Calculations on Li₂TiMoO₆ (R3, No. 146) (+3% biaxial strain in the (11-20) plane) with PBE yield a lattice constant c of 14.18 Å, a density of 3.893 g/cm³, a mean distance to the nearest neighbour of 1.860 Å, a shortest distance from Mo to its first shell of neighbours of 1.788 Å, a longest distance from Mo to its first shell of neighbours of 1.813 Å and a strain normal to the (11-20) plane of -1.617 %.
With LDA, we obtain for Li₂SnTeO₆ (R3, No. 146) a hole mass (harmonic mean over directions) of 2.380 m_e.
Calculations on B2 YAu (Pm-3m, No. 221) with PBEsol yield a lattice constant a of 3.550 Å, a density of 10.61 g/cm³ and a mean distance to the nearest neighbour of 3.074 Å. When YAu (Pm-3m) is measured, a = 3.559 Å (CsCl type, 298 K).
Calculations on Ga2AlPAs2 (Imm2) (+0.5% biaxial strain in the (001) plane) with PBE yield a volume of 22.8 Å³/atom.
With PBE, we obtain for W₂CO (Cc, No. 9) a lowest optical phonon at the zone centre (negative if imaginary) of -88.70 cm⁻¹.
Calculations on ordered Hf₀.₅Zr₀.₅S₂ (P3m1, No. 156) with LDA (VWN) yield a hole mass (harmonic mean over directions) of 0.754 m_e.
With PBEsol, we obtain for ordered Sn₀.₂Si₀.₈ (R3m, No. 160) (+0.75% biaxial strain in the (0001) plane) a volume of 22.9 Å³/atom.
With r2SCAN, we obtain for VW2TaO8 (Cmm2) a density of 9.161 g/cm³, a mean distance to the nearest neighbour of 1.956 Å, a lattice constant a of 6.805 Å, a lattice constant b of 6.838 Å, a lattice constant c of 5.668 Å and a mean distance from the W site to its 6 nearest neighbours of 1.998 Å.
Calculations on wurtzite SiGe (P63mc) with AM05 (remark: doubtful: it includes the strain energy of another functional's geometry) yield a formation energy of 0.03 eV/atom.
Calculations on rock-salt CdTe (Fm-3m) (-0.75% uniaxial strain along [110]) with r2SCAN yield a volume of 28.1 Å³/atom. In the lab, unstrained CdTe (F-43m) shows a volume of 34.01 Å³/atom (diffraction).
Calculations on ordered Cd₀.₅Zn₀.₅S₀.₇₅Se₀.₂₅ (Cm, No. 8) with RPBE (remark: doubtful: it includes the strain energy of another functional's geometry) yield a formation energy of -0.64 eV/atom.
Calculations on ordered Sb₀.₅PAs₀.₅Ga (Imm2, No. 44) with r2SCAN yield a density of states within about 0.2 eV of the Fermi level of 0.115 states/eV per atom.
With MACE-MPA-0 (machine-learned potential), we obtain for YTlGe (Cmcm, No. 63) a volume of 24.8 Å³/atom.
With HSEsol, we obtain for ordered Sc₀.₅Al₀.₅N (P4/mmm, No. 123) a calculated band gap of 1.67 eV.
Calculations on Sr₂CuTl₂O₆ (Cmce, No. 64) (-2.4% uniaxial strain along [010]) with PBE+D3(BJ) yield a density of states within about 0.4 eV of the Fermi level of 0.139 states/eV per atom.
With SevenNet-0 (machine-learned potential), we obtain for ordered Sr₃Si₀.₅Ge₀.₅O (Pmma, No. 51) (+1.6% biaxial strain in the (001) plane) a volume of 26.8 Å³/atom.
Calculations on CsScCl₄ (P4₂/nmc, No. 137) (-2% biaxial strain in the (001) plane) with PET-MAD-S 1.6 (machine-learned potential) yield a volume of 37.1 Å³/atom.
Calculations on PtAu (Pm-3m) with PBE yield a density of 19.41 g/cm³, a mean distance to the nearest neighbour of 2.793 Å, a lattice constant a of 3.225 Å and a shortest distance from Au to another atom of 2.793 Å.
With PET-OMat-S (machine-learned potential), we obtain for Ag₃TaSe₂Te₂ (Cmm2, No. 35) a shear modulus (Hill average) of 9.19 GPa, a Young's modulus (Hill average) of 23.69 GPa, a Poisson's ratio (Hill average) of 0.288, a longitudinal speed of sound in a polycrystal of 2.289 km/s, a transverse speed of sound in a polycrystal of 1.248 km/s and an elastic Debye temperature of 130.2 K.
Calculations on ZrTiSe4 (P-3m1) with LDA yield a formation energy of -1.23 eV/atom.
Calculations on ordered Cd₀.₅Zn₀.₅Se (R3m, No. 160) with PBEsol yield an elastic constant C33 of 102.5 GPa, an elastic constant C44 of 17.65 GPa, a Poisson's ratio (Hill average) of 0.342, a longitudinal speed of sound in a polycrystal of 3.900 km/s, a transverse speed of sound in a polycrystal of 1.913 km/s and an elastic Debye temperature of 218.1 K.
Calculations on Hg2Ga (P-62m) with PBEsol yield a volume of 22.1 Å³/atom.
With MACE-MPA-0 (machine-learned potential), we obtain for NbMoCo4 (F-43m) (+2% uniaxial strain along [111]) a volume of 12.5 Å³/atom.
With PBE, we obtain for Rb2PtF6 (P-3m1) a static dielectric constant of 7.5.
Calculations on In2AlP3 (I-4m2) (on the lattice of In2AlAs3) with MACE-MPA-0 (machine-learned potential) yield a bulk modulus of 46 GPa.
Calculations on HfZrTi2O8 (Pm) with PBE yield a lattice constant a of 4.747 Å, a lattice constant b of 3.129 Å, a lattice constant c of 9.514 Å, a density of 5.798 g/cm³, a mean distance to the nearest neighbour of 2.002 Å and a β of the conventional cell of 90.06 °.
Calculations on ordered YSc₀.₅In₀.₅N₂ (I4/mmm, No. 139) with mBJ yield a calculated band gap of 1.34 eV.
Calculations on GaP (P6₃/mmc, No. 194) (at 1.5 GPa) with rev-vdW-DF2 yield an elastic constant C33 of 25.51 GPa, an elastic constant C44 of 3.75 GPa and a Poisson's ratio (Hill average) of 0.357. As measured, GaP (F-43m) at ambient pressure has a Poisson's ratio of 0.31 (single crystal).
With HSE06@PBE, we obtain for vacancy-ordered double perovskite Rb2SnCl6 (Fm-3m) a calculated smallest direct gap of 3.827 eV. As measured, it has an optical gap of 4.42 eV (powder, diffuse reflectance).
Calculations on CdHgSeTe (P3m1) (-0.5% uniaxial strain along [0001]) with Stillinger-Weber (force field) (remark: without LO-TO splitting) yield a highest zone-center phonon of 241 cm-1.
With PBEsol, we obtain for CaF2-type NiSi₂ a volume of 13.2 Å³/atom. In the lab, it shows a volume of 13.17 Å³/atom (diffraction).
Calculations on TaTi₂VO₈ (Cm, No. 8) with r2SCAN+rVV10 (remark: doubtful: it includes the strain energy of another functional's geometry) yield a formation energy of -3.16 eV/atom.